Task: estimate the PET-OMAD-S (machine-learned potential) result for orthorhombic In₂AlAs₂Sb in #44 (-1% uniaxial strain along [001]).
Answer: cell volume per atom 28.3 Å3/atom

Q: What does PET-OMat-S (machine-learned potential) give for trigonal TiNbAlC in #164?
A: The cell volume per atom is 14.4 Å3/atom.

Task: estimate the LAK result for TiGa3N4 in Pm-3m.
Answer: cell volume per atom 9.9 Å3/atom

Q: What does PBE+D3(BJ) give for hexagonal MoReS₄ in #187 (at 0.5 GPa)?
A: The cell volume per atom is 16.8 Å3/atom.

Q: What does PBE give for rhombohedral Ga₂NSb in #160?
A: The cell volume per atom is 19.9 Å3/atom.

Q: What does TPSS give for AlAsO4 in I-4?
A: The cell volume per atom is 17.2 Å3/atom.
In experiments on AlAsO4 (P3121), the volume is 13.63 Å³/atom (293 K, diffraction).

Q: What does PBEsol give for Mg2ZrO4 in Imma (+3% uniaxial strain along [010])?
A: The cell volume per atom is 11.9 Å3/atom.

Task: estimate the PET-OMAD-S (machine-learned potential) result for trigonal Cd₂Zn₆S₇Se in #156 (+1.6% biaxial strain in the (0001) plane).
Answer: cell volume per atom 21.4 Å3/atom

Q: What does PBEsol give for rocksalt sodium chloride in #225?
A: The cell volume per atom is 21.9 Å3/atom.
In the lab, it shows a volume of 22.43 Å³/atom (298 K, diffraction).

Q: What does r²SCAN give for hexagonal Au₃Cu₃Sn₂ in #187 (-1% biaxial strain in the (0001) plane)?
A: The cell volume per atom is 16.8 Å3/atom.

Task: estimate the PBE result for monoclinic Sr₂HfRuO₆ in #12.
Answer: cell volume per atom 13.2 Å3/atom

Q: What does PBEsol give for La2NiSiTe6 in P4/mmm?
A: The cell volume per atom is 27.5 Å3/atom.